Simulation summary

CsCl-type GdRh by HSEsol -> E_f -0.9 eV per atom [experiment: formation enthalpy = -140 kJ/mol (give or take 0.022, by direct synthesis calorimetry)]
GdScS₃ (Pnma, no. 62) by optB88-vdW -> cell volume per atom 22 Å3/atom [experiment: volume = 21.24 Å³/atom (diffraction)]
NaCl-type GdN by AM05 -> cell volume per atom 15 Å3/atom [experiment: volume = 15.62 Å³/atom (diffraction)]
wurtzite MgTe by HSE06, corrected for spin-orbit coupling -> E_f -1.0 eV per atom [experiment: formation enthalpy = -208 kJ/mol, or -1.08 eV/atom (wurtzite (B4), 298 K)]
NaCeP₂Se₆ (P2₁/c, no. 14) by DFT-r2SCAN -> spin moment at the Ce site 1.00 Bohr magnetons
Ce7Ni3 (P63mc) by DFT-PBE -> net magnetic moment μ 0.0 μB/atom
spinel MnCr₂S₄ by AM05 -> net magnetic moment μ 0.1 μB/atom [experiment: saturation moment per atom = 0.171 μB (spinel, 1.5 K, extrapolated to zero field, magnetization)]
Na₂Ti₆O₁₃ (C2/m, no. 12) by revTPSS -> cell volume per atom 12 Å3/atom [experiment: volume = 12.20 Å³/atom (diffraction)]
La₅Ge₃ (P6₃/mcm, no. 193) by SCAN -> E_f -0.8 eV per atom
B1 PbSe by vdW-DF3-opt2 -> C33 134 GPa, C44 16.7 GPa, C66 16.7 GPa [experiment: C44 = 15.91 GPa (298 K)]
B20 CrSi by vdW-DF3-opt2 -> length of lattice vector a 4.574 angstrom [experiment: a = 4.62 Å (B20 (FeSi type))]
Fe₂As (P4/nmm, no. 129) by rev-vdW-DF2 -> E_f -0.1 eV per atom
Ce6Si4S17 (P-1) by DFT-PBEsol -> cell volume per atom 23 Å3/atom [experiment: volume = 23.41 Å³/atom (diffraction)]
CoBr₂ (P3̄m1, no. 164) by DFT-PBE -> E_f -0.3 eV per atom [experiment: formation enthalpy = -55 kcal/mol (298 K)]
δ-CsPbI₃ (Pnma, no. 62) by HSE06, corrected for spin-orbit coupling -> theoretical electronic band gap 2.5 eV
defect stannite HgIn₂Te₄ by HSE06+D3 -> cell volume per atom 33 Å3/atom [experiment: HgIn2Te4 (I-4): volume = 33.81 Å³/atom (diffraction)]
Ni₂SiO₄ spinel by DFT-r2SCAN -> theoretical E_g^dir 2.87 eV
SrIn₂O₄ (Pnma, no. 62) by r²SCAN+rVV10 -> length of lattice vector a 9.809 angstrom, unit cell dimension b 3.267 angstrom, cell parameter along the c axis 11.494 angstrom [experiment: a = 9.809, b = 3.265, c = 11.449 Å (diffraction, on the paper's own axes)]
CsCl-type ZrCo by revPBE -> net magnetic moment μ 0.5 μB/atom
YCl3 (C2/m) by B3LYP (remark: it relaxed far from the starting structure) -> theoretical electronic band gap 6.8 eV
AlB2-type HfB2 (P6/mmm) by revPBE -> G (polycrystalline average) 234 GPa, effective isotropic Young modulus Y 531 GPa, Poisson's ratio of a randomly oriented polycrystal 0.134, C11 580 GPa, C12 64.4 GPa, C13 117 GPa [experiment: shear modulus = 228 GPa, Young's modulus = 500 GPa (polycrystal), Poisson's ratio = 0.12 (polycrystal)]
Cd₄P₂I₃ (Pbca, no. 61), on the r2SCAN+rVV10 structure by r²SCANh -> theoretical E_g^dir 2.52 eV
SbSeI (Pnma, no. 62) by DFT-PBEsol (remark: without LO-TO splitting) -> maximum zone-center phonon frequency (no LO-TO splitting) 207 1/cm [experiment: SbSeI (Pnma): highest zone-centre phonon = 207 cm⁻¹ (film, Raman)]
Cs₂CuCl₄ (Pnma, no. 62) by HSEsol -> net magnetic moment μ 0.1 μB/atom [experiment: Cs2CuCl4 (tetragonal layered, I4/mmm): saturation moment per atom = 0.1557 μB (in the basal plane, 2 K, SQUID magnetization)]
V2C (Pbcn) by r²SCAN+D4 -> v_L 8.58 km s⁻¹, speed of sound (shear) 4.65 km s⁻¹, characteristic Debye temperature Θ 699 K [experiment: VC0.5 (alloy, orthorhombic, Pbcn): Debye temperature = 490 K (calorimetric)]
PbBiO₂Cl (Cmcm, no. 63) by optB88-vdW -> length of lattice vector a 5.682 angstrom, unit cell dimension b 12.474 angstrom, cell parameter along the c axis 5.633 angstrom [experiment: a = 5.627, b = 12.425, c = 5.575 Å (diffraction, on the paper's own axes)]
orthorhombic TbMnO₃, on the r2SCAN+U structure by r²SCAN+U with independent particles and HSE06's gap -> ε_∞ 5.01 [experiment: electronic permittivity = 5.5 (orthorhombic perovskite, single crystal, along b, fit to infrared reflectivity)]
marcasite FeTe₂ by LAK -> E_f 0.0 eV per atom [experiment: formation enthalpy = -17.2 kcal/mol, or -0.249 eV/atom (298 K)]
Bi₂ZnB₂O₇ (Pba2, no. 32), on the r2SCAN structure by DFT-HSE06 -> theoretical electronic band gap 3.7 eV [experiment: Bi2ZnB2O7 (phase not stated): band gap = 3.03 eV]
TmNi2B2C (I4/mmm) by r²SCANh -> cell volume per atom 10 Å3/atom
LuPd₃ (Pm3̄m, no. 221) by rVV10 -> cell volume per atom 17 Å3/atom [experiment: volume = 16.35 Å³/atom (diffraction)]
CaB6 (Pm-3m) by HSE06+D3 -> K_0 162 GPa [experiment: bulk modulus = 170 GPa (powder, synchrotron XRD in a diamond anvil cell at room temperature)]